{"compound": "LiBiZr2O6", "space_group": "P4/mmm, No. 123", "method": "MACE-MPA-0 (machine-learned potential)", "lowest zone-center optical phonon frequency (negative if imaginary) [cm^-1]": -245.6}
{"compound": "tiemannite (HgSe)", "system": "(111) biaxial strain, ε = +1.2%", "method": "PBEsol+D3(BJ)-ATM", "remark": "without LO-TO splitting", "highest phonon wavenumber at q = 0 (without LO–TO splitting) [cm^-1]": 129, "experiment": "unstrained HgSe (F-43m): highest zone-centre phonon = 133 cm⁻¹ (90 K, Raman scattering)"}
{"compound": "AlB7N7P", "space_group": "Imm2, No. 44", "method": "PBE+D3(BJ)", "unit-cell edge length a [Å]": 2.619, "lattice constant b [Å]": 26.14, "length of lattice vector c [Å]": 4.788, "ρ [g/cm³]": 2.348, "⟨d_NN⟩ [Å]": 1.513}
{"compound": "4H-Ag", "space_group": "P63/mmc", "system": "-0.75% uniaxial strain along [1-100]", "method": "EAM (force field)", "strain energy E_s [meV per atom]": 0.246, "tension-positive uniaxial stress [GPa]": -0.610}
{"compound": "V4GaTe8", "space_group": "F-43m, No. 216", "method": "GGA-PBEsol", "mean atomic volume [Å³ per atom]": 24}
{"compound": "Ti2Nb3CN4", "space_group": "Immm, No. 71", "system": "(010) biaxial strain, ε = +2.4%", "method": "PET-OMAD-S (machine-learned potential)", "mean atomic volume [Å³ per atom]": 11}
{"compound": "Ga4AlP4As", "space_group": "R3m, No. 160", "method": "GFN1-xTB (tight binding)", "mean atomic volume [Å³ per atom]": 22}
{"compound": "LiCuO", "space_group": "Cmme", "method": "GGA-PBE", "highest Γ-point phonon frequency of the simulation cell [cm^-1]": 696.5, "hole conductivity effective mass (directional harmonic mean) [m₀]": 0.830}
{"compound": "BaIrO3", "space_group": "Pm-3m", "method": "GGA-PBE", "mean atomic volume [Å³ per atom]": 14, "experiment": "volume = 13.79 Å³/atom (diffraction)"}
{"compound": "Ba3P6N8O6", "space_group": "P-3, No. 147", "method": "GGA-PBEsol", "unit-cell edge length a [Å]": 7.409, "length of lattice vector c [Å]": 6.318, "ρ [g/cm³]": 4.456, "⟨d_NN⟩ [Å]": 1.732, "d_min(P–first shell) [Å]": 1.537, "maximum first-shell bond length around phosphorus [Å]": 1.730, "experiment": "a = 7.402, c = 6.314 Å (297 K, diffraction)"}
{"compound": "Sc2GaN3", "space_group": "P-3m1, No. 164", "system": "(0001) biaxial strain, ε = +1.2%", "method": "r²SCAN", "unit-cell edge length a [Å]": 3.174, "length of lattice vector c [Å]": 7.499, "ρ [g/cm³]": 5.119, "⟨d_NN⟩ [Å]": 2.207, "d_min(Sc–first shell) [Å]": 2.229, "maximum first-shell bond length around scandium [Å]": 2.249}
{"compound": "GaAlAsSb", "space_group": "R3m, No. 160", "system": "+1% [0001] uniaxial strain", "method": "DFT-LDA", "theoretical lowest direct bandgap [eV]": 0.376}
{"compound": "NbInS2", "space_group": "P-6m2, No. 187", "method": "r²SCAN", "electronic density of states near the Fermi level (within about 0.2 eV) [states/eV per atom]": 0.303}
{"compound": "Ba2YNbO6", "space_group": "P4/mmm", "method": "HSEsol", "theoretical lowest direct bandgap [eV]": 3.519, "experiment": "Ba2YNbO6 (Fm-3m): band gap = 3.8 eV (powder, diffuse reflectance)"}
{"compound": "cubic SrSnO3", "space_group": "Pm-3m", "system": "at 10 GPa", "method": "MACE-MPA-0 (machine-learned potential)", "mean atomic volume [Å³ per atom]": 13, "experiment": "SrSnO3 (Pnma) at ambient pressure: volume = 13.13 Å³/atom (diffraction)"}
{"compound": "HfTiO4", "space_group": "Pmn21", "system": "+1.5% biaxial strain in the (001) plane", "method": "GGA-PBE", "mean atomic volume [Å³ per atom]": 19}
{"compound": "SnSi2C3", "space_group": "P3m1, No. 156", "method": "GGA-PBEsol", "lowest zone-center optical phonon frequency (negative if imaginary) [cm^-1]": 131.2, "orientationally averaged electronic relative permittivity ε_r,∞": 7.894}
{"compound": "Ge3Si3N8", "space_group": "C2, No. 5", "method": "GGA-PBE", "unit-cell edge length a [Å]": 9.430, "lattice constant b [Å]": 6.686, "length of lattice vector c [Å]": 6.620, "ρ [g/cm³]": 4.614, "⟨d_NN⟩ [Å]": 1.773, "lattice parameter β (conventional cell) [deg]": 134.4}
{"compound": "HfTi3O8", "space_group": "P2/m, No. 10", "system": "(001) biaxial strain, ε = -1.5%", "method": "GGA-PBEsol", "remark": "doubtful", "average electron effective mass [m₀]": 0.83}
{"compound": "HfTiNbN3", "space_group": "P3m1, No. 156", "method": "SevenNet-l3i5 (machine-learned potential)", "remark": "without LO-TO splitting", "highest phonon wavenumber at q = 0 (without LO–TO splitting) [cm^-1]": 553}
{"compound": "YIn2GaO6", "space_group": "R3", "method": "r²SCAN", "theoretical lowest direct bandgap [eV]": 3.018}
{"compound": "HfGeO4", "space_group": "I-4m2", "system": "on the lattice of HfSiO4", "method": "DFT-LDA", "lowest zone-center optical phonon frequency (negative if imaginary) [cm^-1]": 144.8, "orientationally averaged electronic relative permittivity ε_r,∞": 4.055, "directionally averaged long-wavelength refractive index": 2.014, "signed birefringence (n_ε − n_ω)": 0.010}
{"compound": "SnGeO4", "space_group": "P321, No. 150", "system": "under 1 GPa", "method": "r²SCAN", "theoretical lowest direct bandgap [eV]": 2.873}
{"compound": "Al5GaP6", "space_group": "P31m, No. 157", "method": "PBE0@PBE", "theoretical bandgap [eV]": 3.1}